compound, space group, case, functional, remark, computed band gap [eV], measured
WGeAs, C2/m, "(100) surface, 12.0 Å film", HISS+SOC, -, 0.0, -
rhombohedral InSbGeTe₄, R3m, "two-dimensional crystal, 2-layer-thick film", rev-vdW-DF2, doubtful: the gap is so narrow that the bands may be crossed or inverted, 0.1, -
monoclinic Ba₃RuPd₄Au₄, P2, -, r2SCAN+rVV10, -, 0.0, -
tetragonal Ni₄Zn₃Ge(100) surface, I4/mmm, 9.6-Å-thick slab, HSE06, -, 0.0, -
rhombohedral HfSe₂, R3̄m, -, PBE0-1/3, -, 2.2, "HfSe2 (1T octahedral layered, P-3m1): band gap 1.13 eV"
rhombohedral Sc₃IrO, R3̄c, -, SG4, -, 0.0, -
tetragonal Rh₃BSn(100) surface, I4/mcm, 8.6-Å-thick slab, PBEsol, -, 0.0, -
La6PSb5, C2/m, "(010) surface, 13.5 Å film", r²SCAN, -, 0.0, -